Computed values

Within r2SCAN meta-GGA, V9ON8 (space group P-6m2) (spin-orbit: if heavy) is found to have a r2SCAN square-wire resistivity ρ (w = 8 nm, T = 300 K, any SOC correction included) of 28.8 uOhm cm. Within an independent-particle absorption spectrum (r2SCAN, shifted to HSE06's gap), Ag$_2$CdGeTe$_2$Se$_2$ (space group C2) is found to have a computed blueshift of the optical absorption onset from the electronic band gap of 0.05 eV, a refractive-index anisotropy at 589 nm of 0.837 and a real part of the complex refractive index at 589 nm of 3.19. Within r2SCAN+rVV10, Ga$_2$PSe (space group P6$_3$mc) is found to have an atomic volume of 22.3 A^3/atom. Within Boltzmann equation in PET-MAD, on a structure that the potential relaxed and DFT didn't, ZrSnSe$_3$ (space group R$\bar{3}$) (temperature: 300) is found to have a wave-like tunneling fraction of κ$_L$ at 300 K from the Boltzmann transport equation with a machine learning potential of 23.00 %, a four-phonon scattering fraction for heat-carrying phonons at 300 K (BTE, MLIP) of 11.0 %, a mean free path above which phonons carry half of the heat at 300 K (Boltzmann transport, machine-learned potential) of 13.0 nm, an aa component of the lattice thermal conductivity tensor at 300 K (phonon Boltzmann equation, ML interatomic potential) of 1.01 W m-1 K-1, a MLIP-BTE κ$_l$ ∥ b at 300 K of 1.01 W m-1 K-1 and a c-axis lattice thermal conductivity at 300 K from the Boltzmann transport equation with a machine-learned potential of 0.93 W m-1 K-1. GeTa$_2$O$_6$ (space group C2/c) was studied in r2SCAN meta-GGA, where its net spin moment equals 0.00 μ_B/atom. KTl$_6$In$_7$S$_{14}$ (space group R$\bar{3}$) (temperature: 600, bands: hse06, doping: 19) was studied in Boltzmann transport with scattering in proportion to the density of states (r2SCAN's bands fitted to HSE06's, with spin-orbit coupling), where its thermopower at n = 10¹⁹ cm⁻³ and T = 600 K with a scattering rate proportional to the density of states equals -299 uV/K and its p-type Seebeck coefficient S (10¹⁹ cm⁻³, 600 K, DOS-proportional scattering) equals 326 uV/K. La3Ga3Al2SnO14 (space group P321) was studied in r2SCAN meta-GGA, where its r2SCAN-BTE phonon thermal conductivity at 300 K, maximised over all directions equals 1.79 W m-1 K-1. Na$_2$CaPd$_2$ (space group Pnma) was studied in r2SCAN meta-GGA, where its atomic volume equals 22.8 A^3/atom. ScNb$_2$B$_6$ (space group P6/mmm) was studied in phonons alone in r2SCAN, at 300 K, where its mean free path of conduction electrons at 300 K with the r2SCAN meta-GGA equals 14.6 nm. MgHf$_2$N$_3$ (space group P$\bar{3}$m1) was studied in r2SCAN, for the best-conducting or the mean polarisation, where its photon energy at which the imaginary part of the interband dielectric function reaches 1 (highest-conductivity polarization or polarization average) equals 1.61 eV and its lowest plasmon energy (best-conducting or mean polarization) equals 1.65 eV. Tl$_2$SnBr$_6$ (space group Fm$\bar{3}$m) was studied in r2SCAN meta-GGA, where its ρ equals 5.69 g/cm3, its ΔE vs. competing phases equals 9 meV/atom and its E$_{coh}$ per atom equals 2.60 eV/atom. Ca6MgNiPt (space group Immm) was studied in r2SCAN meta-GGA, where its atomic volume equals 29.7 A^3/atom. Within r2SCAN+rVV10, the (103) surface of AgPb3 (space group P4/mmm) is found to have a surface energy per unit area of 0.60 J m-2. Within revTPSS, MnZrSe$_2$ (space group P$\bar{6}$m2) is found to have a net spin moment of 0.00 μ_B/atom. Within r2SCAN+rVV10, epsilon-indium sulfide is found to have an atomic volume of 22.1 A^3/atom. In the lab, it shows a volume of 21.83 Å³/atom (diffraction). Within r2SCAN meta-GGA, copper(II) sulfide (CuS) (space group F$\bar{4}$3m) is found to have a photon-energy span of the optically clear window above the lowest-lying plasmon mode of 0.09 eV, a spectral width of the hyperbolic region of 0.00 eV, a C* of 66, a lightness in CIE L*a*b* colour space of 90, an a* value of -5 and a b* of 66. CaCu$_4$N$_2$ (space group P4$_2$/mnm) was studied in r2SCAN meta-GGA, where its atomic volume equals 11.8 A^3/atom. Ta2GeTe (space group P-6m2) was studied in r2SCAN+rVV10, where its atomic volume equals 19.2 A^3/atom. Within r2SCAN+D4, Li$_2$Ag$_4$Te$_3$ (space group P$\bar{3}$m1) is found to have an atomic volume of 24.1 A^3/atom. Within AMSET without the carriers' screening of phonons (r2SCAN's bands fitted to HSE06's, with spin-orbit coupling), Se$_2$S (space group C2) (temperature: 600, bands: hse06, carriers: electrons, doping: 19) is found to have a thermoelectric power from AMSET for 10¹⁹ electrons/cm³ at 600 K of -399 uV/K, a (S²σ)_max (n-type, T = 600 K, AMSET) of 11.5 μW/(cm K²), an n-type PF_max at 600 K (AMSET, best axis) of 19.0 μW/(cm K²), an n-type power factor anisotropy at 600 K (AMSET, best-axis peak over worst-axis value at the same doping) of 3.5 and a maximum figure of merit zT under electron doping at 600 K using an assumed lattice thermal conductivity of 0.54. 3R-tantalum carbosulfide was studied in r2SCAN, from the optical spectrum, where its ħω_p (Drude) equals 4.24 eV. Within r2SCAN+rVV10, Cs4GeSe4 (space group P-43n) is found to have a bulk modulus of 18 GPa. Within r2SCAN meta-GGA, Zn2CoGa3O8 (space group R-3m) is found to have a bulk modulus of 204 GPa. perovskite-type Sc$_3$InB was studied in GGA-PBEsol, where its net spin moment equals 0.00 μ_B/atom. Within r2SCAN meta-GGA, Li3Mn5Ni5Ge5 (space group C2) is found to have a modulus of rigidity of 60 GPa and a Young's modulus of elasticity of 153 GPa. Within r2SCANh, Li$_2$TiWO$_6$ (space group R3) is found to have a net spin moment of 0.00 μ_B/atom. The (10$\bar{1}$2) facet of LiPdGa (space group P$\bar{3}$m1) was studied in r2SCAN meta-GGA, where its surface energy per unit area equals 1.07 J m-2. anti-bixbyite magnesium nitride was studied in HSE06 hybrid DFT, where its E$_{form}$ equals -0.78 eV/atom. In the lab, Mg3N2 (Ia-3) shows a formation enthalpy of -461.1 kJ/mol (298 K). Within r2SCAN meta-GGA, Ag2Zn2SiO5 (space group C2) is found to have a modulus of rigidity of 28 GPa and a Young's modulus of elasticity of 78 GPa. NdAsSe (space group Pnma) was studied in r2SCAN+rVV10 (remark: 4f levels left out), where its computed energy band gap equals 0.33 eV. Within r2SCAN meta-GGA, Mg2SiO4 (space group Fd-3m) is found to have a modulus of rigidity of 129 GPa and a Young's modulus of elasticity of 316 GPa. As measured, it has a shear modulus of 119 GPa (single crystal, Brillouin scattering). As measured, Mg2SiO4 (orthorhombic, Pnma) has a Young's modulus of 201 GPa (293 K, polycrystal average from single-crystal data). Ti$_2$Re$_3$Al$_2$ (space group I4/mmm) was studied in r2SCAN, intrinsic part, bands filled at 300 K, where its collinear spin Hall conductivity from r2SCAN with spins parallel to the spin current equals 271 ħ/e S/cm and its r2SCAN SHC equals -85 ħ/e S/cm.